DFT results

compound; space group; system; functional; remark; result; experiment
Pd2CoNiGe2; P-6m2; -; LDA; -; electronic DOS in a window of about ±0.2 eV centered on the Fermi energy 0.592 states/eV per atom; -
Pb3Si5; Amm2; -; PW91; -; electronic DOS in a window of about ±0.2 eV centered on the Fermi energy 0.227 states/eV per atom; -
Os2LuSi2; I4/mmm; +1.5% (100) biaxial strain; PET-OMat-S (machine-learned potential); -; "energy relative to the unstrained structure 6.750 meV atom⁻¹; half-trace of the in-plane stress tensor (compression negative) 4.310 GPa"; -
Pt5InP; P4/mmm; -1% biaxial strain in the (110) plane; PET-MAD-S 1.6 (machine-learned potential); -; "energy relative to the unstrained structure 3.588 meV atom⁻¹; half-trace of the in-plane stress tensor (compression negative) -3.595 GPa"; -
PdPb2; I4/mcm; +0.5% biaxial strain in the (001) plane; r2SCAN; -; strain perpendicular to the (001) plane -0.469 %; -
indium fluoride; P-3m1; lattice parameters set to LuF3 values; PBEsol; -; static relative permittivity 9.8; -
cubic gallium nitride; -; at 8 gigapascals; HSE06@PBE; -; calculated band gap 3.34 eV; GaN (zincblende, F-43m) at ambient pressure: band gap 3.28 eV (0 K)
HfWMo2N4; C2/m; +3% biaxial strain in the (001) plane; PBE; -; calculated band gap 0.00 eV; -
Cd2SeTe; P-6m2; -; PBE; -; "electronic DOS in a window of about ±0.2 eV centered on the Fermi energy 0.158 states/eV per atom; avg. Fermi velocity v_F 3.659 10⁵ m/s"; -
CsNSe; Amm2; -; PBEsol+D3(BJ); -; atomic volume 24.8 Å³/atom; -
In3AlP4; P-43m; -; WC; -; heat of formation -0.29 eV per atom; -
CuAu-ordered Ga2PAs; -; lattice parameters set to Al2PAs values; HSE06@PBE; -; calculated band gap 1.81 eV; unstrained Ga2PAs (alloy, F-43m): band gap 2.0 eV (300 K)
CdZnSSe; Pmm2; at 1 GPa; PBE; -; direction-averaged hole mass m_h (harmonic mean) 0.265 m_0; -
monoclinic ZrO2; P21/c; -3% biaxial strain in the (001) plane; BLYP; -; calculated lowest direct bandgap 4.072 eV; unstrained ZrO2 (monoclinic, P21/c): smallest direct gap 5.3 eV (electron energy loss spectroscopy)
GaScZnO4; R3m; -; BLYP; doubtful: it includes the strain energy of another functional's geometry; heat of formation -2.45 eV per atom; -
InTiO3; R3c; -; LDA; -; electronic DOS in a window of about ±0.2 eV centered on the Fermi energy 0.543 states/eV per atom; -
CdSnO2; P21/m; -; r²SCAN+rVV10; -; calculated band gap 0.61 eV; -
In6TeSe2S3; Cm; -1.2% uniaxial strain parallel to [100]; r²SCAN+D3(BJ); -; direction-averaged hole mass m_h (harmonic mean) 0.245 m_0; -
Co4GeSi3; R3; +1% uniaxial strain parallel to [11-20]; MACE-MPA-0+D3(BJ) (machine-learned potential); -; "energy relative to the unstrained structure 1.146 meV atom⁻¹; uniaxial tensile stress (negative in compression) 3.359 GPa"; -
half-Heusler SnAuLu; -; -; WC; -; electronic DOS in a window of about ±0.2 eV centered on the Fermi energy 0.080 states/eV per atom; -
MoHfTi2C4; P2/m; +1.2% uniaxial strain parallel to [001]; PBE; -; atomic volume 10.8 Å³/atom; -
InPb2SbO6; P4/mmm; -; LDA; -; "calculated density 9.374 g/cm3; average nearest-neighbor distance 2.125 angstrom; cell length a 4.037 angstrom; length of lattice vector c 8.121 angstrom; mean distance between the antimony site and the 6 closest atoms 1.979 angstrom"; -
MoSb; Pm-3m; -; PBE; -; "DOS at the Fermi level 0.909 states/eV per atom; avg. Fermi velocity v_F 4.715 10⁵ m/s; shear modulus (VRH average) 85.42 GPa; E_VRH 217.8 GPa; elastic stiffness coefficient c11 282.0 GPa; elastic stiffness coefficient c12 101.1 GPa"; -
SnZrSrBaO6; F-43m; +2% (001) biaxial strain; PBE; -; atomic volume 15.1 Å³/atom; -
SnSiO4; Cmmm; -4.5% (100) biaxial strain; PBEsol; -; "longest O bond length in the first coordination shell 2.189 angstrom; strain perpendicular to the (100) plane 2.248 %"; -
In3P2As; P3m1; -; GFN1-xTB (tight binding); -; atomic volume 27.0 Å³/atom; -
PdCoFe2; Pmmm; -; PET-OMat-S (machine-learned potential); -; atomic volume 12.8 Å³/atom; -
Mo3Nb2HfN6; P3m1; -1.5% uniaxial strain parallel to [1-100]; r2SCAN; -; "cell length a 2.883 angstrom; length of lattice vector c 17.31 angstrom; calculated density 9.714 g/cm3; average nearest-neighbor distance 2.194 angstrom; shortest Mo nearest-neighbour distance 2.176 angstrom; longest Mo bond length in the first coordination shell 2.198 angstrom"; -
Cd4ZnS3Se2; R3m; +2.4% biaxial strain in the (0001) plane; Stillinger-Weber (force field); -; atomic volume 25.7 Å³/atom; -
AlIn3O6; R3; -3% biaxial strain in the (10-10) plane; LDA; -; calculated band gap 1.51 eV; -
WSnO5; I4mm; -; PBEsol; -; atomic volume 18.7 Å³/atom; -
Ge2InBiTe5; P3m1; -; rev-vdW-DF2; -; electronic DOS in a window of about ±0.2 eV centered on the Fermi energy 0.322 states/eV per atom; -